Simulation summary

Formula  Space group  Case  Method  Theoretical band gap E_g [eV]  observed
cubic BSb  -  -  HSE06  1.27  -
BiSbSe2Te  -  freestanding sheet  PBEsol  0.83  -
Ni3Cu3Sn2  R-3m, #166  -  PW91  0.00  -
FeSn2  I4/mcm, #140  no spin  WC  0.00  -
O2-LiCoO2  P63mc  -0.75% biaxial strain in the (0001) plane  HSE06  4.25  -
IrSbSe  Pca21, #29  on the lattice of IrSbS  SCAN  0.84  -
ZrGeO4  Cmmm, #65  -  HSEsol  3.01  -
Cd6S3Se2Te  Cm  -0.5% uniaxial strain along [100]  HSE06@PBE  1.24  -
L12 PdCu3  Pm-3m, #221  +2% biaxial strain in the (001) plane  WC+SOC  0.00  unstrained PdCu3 (Fm-3m): band gap = 0 eV (a metal, no gap)
PtWSe4  P2/m, #10  at 4 GPa  rev-vdW-DF2  0.00  -
stannite Cu2CdGeSe4  -  -2.4% biaxial strain in the (001) plane  PBEsol0  1.17  unstrained Cu2CdGeSe4 (tetragonal stannite, I-42m): band gap = 1.2 eV (single crystal, 300 K, optical absorption)
LuNbO4  Cmmm, #65  -  r2SCAN  2.72  -
ZrNCl  R-3m, #166  -1.5% biaxial strain in the (0001) plane  HSE06  2.73  unstrained ZrNCl (R-3m): band gap = 3.0 eV
Ba3SnS5  I4/mcm, #140  +2% biaxial strain in the (001) plane  HSE06@PBE  2.72  -
ScZnAlO4  R3m  -3.6% biaxial strain in the (0001) plane, other dimensions held  r2SCAN  4.06  -
Cr2AlBi  P21  +3% biaxial strain in the (001) plane  LDA  0.00  -
ThTc2Si2  I4/mmm, #139  -1.6% biaxial strain in the (001) plane  PBEsol  0.00  -
HfSSe  P3m1, #156  -  GW (G0W0@PBE)  1.32  -
CdZnSi2O6  R3, #146  +4.5% biaxial strain in the (0001) plane  HSE06@PBE  4.21  -
1T-SnSSe  -  +0.5% biaxial strain in the (0001) plane  GW (G0W0@PBE)  1.23  SnSSe (alloy, P-3m1): band gap = 1.59 eV (nanostructure, diffuse reflectance)
layered alpha-LiAlO2  -  +0.5% biaxial strain in the (0001) plane  HSE06@PBE  8.17  -
Cd2ZnS3  C2  +2% biaxial strain in the (001) plane, other dimensions held  HSE06@PBE  2.20  -
Pd3Bi2O2  R-3m, #166  -  PBEsol  0.00  -
AgSe  Fm-3m, #225  -  PBEsol  0.00  -